DFT results

Calculations on Ca3Ag3As2P [No. 174] with r²SCAN yield a highest Γ-point phonon frequency of the simulation cell of 249.6 1/cm and a mixing energy relative to CaAgP and CaAgAs in the P-62m structure of 0.662 meV atom⁻¹. Calculations on MgBiSbO6 [P42nm] with LDA (remark: doubtful: the gap is so narrow that the bands may be inverted) yield a mh* (harmonic average over directions) of 1.482 m_0. With GGA-PBEsol, we obtain for V2AsP [No. 38] a N(E) within ~0.4 eV of EF of 0.684 states/eV per atom and a mixing energy relative to VP and VAs in the P63/mmc structure of 7.695 meV atom⁻¹. With GGA-PBE, we obtain for the Ag-Al compound AgAl [No. 187] an average volume per atom of 17 A^3/atom. When AgAl (R-3m) is measured, the volume is 17.18 Å³/atom (diffraction).